First-principles data

When KPd2Ag(0001) in R-3m, No. 166 (another cut) is calculated with r²SCAN, the surface energy is 0.7 J/m2.
We ran r²SCAN+rVV10 on CsCu(OH)2(111) in P21/c, No. 14 and found that its surface energy is 0.3 J/m2.
We ran r²SCAN+rVV10 on the (100) surface of NbBrCl in F-43m and found that its semilocal ionisation energy is 4.30 eV and its semilocal electron affinity is 2.54 eV.
Experimentally, Y (P63/mmc) has a work function of 3.1 eV (photoelectric measurement). We ran GGA-PBE on hcp Y(10-10) and found that its work function is 3.3 eV.
We ran HSE06 on Rb3BiBr6 in R-3, No. 148 and found that its theoretical band gap is 4.4 eV.
We ran HSE06 on Ba2CeO4 in Pbam and found that its theoretical least direct gap is 4.26 eV.
When Zn3S2F2 in Cm, No. 8 is calculated with HSE06, the theoretical least direct gap is 3.47 eV.
When Zn3Te2Br2 in Cm is calculated with HSE06, the theoretical least direct gap is 2.23 eV.
When NdIrGe2 in Immm is calculated with GGA-PBEsol (remark: 4f moments left out), the net magnetic moment is 0.0 μB/atom.
When AcRuGa2 in Cmcm, No. 63 is calculated with r²SCAN, the volume is 22 Å³/atom.
We ran r²SCAN+rVV10 on KAuF6 in R-3m, No. 166 and found that its density is 5.02 g/cm³, its energy above competing phases is 10 meV/atom and its cohesive energy is 2.97 eV/atom.
When PbHfO3 (Pbam) is measured, the volume is 13.97 Å³/atom (diffraction). We ran r²SCAN on PbHfO3 in Pbam and found that its volume is 14 Å³/atom.
We ran r²SCAN on LuPt2Si2 in I4/mmm and found that its net magnetic moment is 0.0 μB/atom.
We ran r²SCAN on CaNi4Zn2 in P42/mnm, No. 136 (remark: the magnetic order is undecided) and found that its largest atomic moment is 0.21 μB, its magnetisation is 0.00 T, its size of the spin polarisation at Fermi level is 0.0 % and its lead of parallel spins over the best other order is -1 meV per magnetic atom.
We ran VASP (PBEsol with hybrid band edges) on GaP, doped with 10^19.6 cm⁻³ Zn, grown at 1000 °C with anion share 0.2 and 10^−2 bar of hydrogen, annealed at 500 °C and found that its log10 of the holes per cm³ is 19.20, its log10 of the compensating charge per cm³ is 18.97 and its supersaturation is 0.0364 eV.
When TbCo2Si2 (I4/mmm) is measured, the volume is 14.82 Å³/atom (diffraction). We ran r²SCAN on TbCo2Si2 in I4/mmm, No. 139 and found that its volume is 14 Å³/atom.